## GaBP2 (P-4m2), (110) in-plane biaxial strain of -1.2%
GGA-PBEsol results
strain normal to the (110) plane: 0.933 %

## LaScNi2Sn2 (P-3m1)
LDA results
lowest optical phonon at the zone centre (negative if imaginary): 87.74 cm⁻¹

## BaZnO2 (barium zincate) (Cmcm), (001) in-plane biaxial strain of -0.5%
r²SCAN results
volume: 15.4 Å³ per atom
expt.: unstrained BaZnO2 (P3121): volume = 17.00 Å³/atom (diffraction)

## Mg3ZnO4 (P-43m), pressure: 8 GPa
PET-OMAD-S (machine-learned potential) results
volume: 11.3 Å³ per atom

## HgZn3Se3Te (P3m1)
r²SCAN results
lowest optical phonon at the zone centre (negative if imaginary): 19.92 cm⁻¹

## Hg2Cd2S3Se (P3m1)
GGA-PBEsol results
lowest optical phonon at the zone centre (negative if imaginary): 22.47 cm⁻¹
mean lattice thermal conductivity at 300 K: 2.105 W/(m K)
lattice thermal conductivity across the c axis at 300 K: 2.287 W/(m K)
lattice thermal conductivity along the c axis at 300 K: 1.741 W/(m K)
mean lattice thermal conductivity at 300 K with a single isotope of each element: 2.127 W/(m K)

## PtAu (R-3m), on the lattice of PtPd
BLYP results
density of states within about 0.2 eV of the Fermi level: 0.583 states/eV per atom
mean Fermi velocity: 6.483 10⁵ m/s

## Ag5In (P4/mmm)
OFR2 results
volume: 17.7 Å³ per atom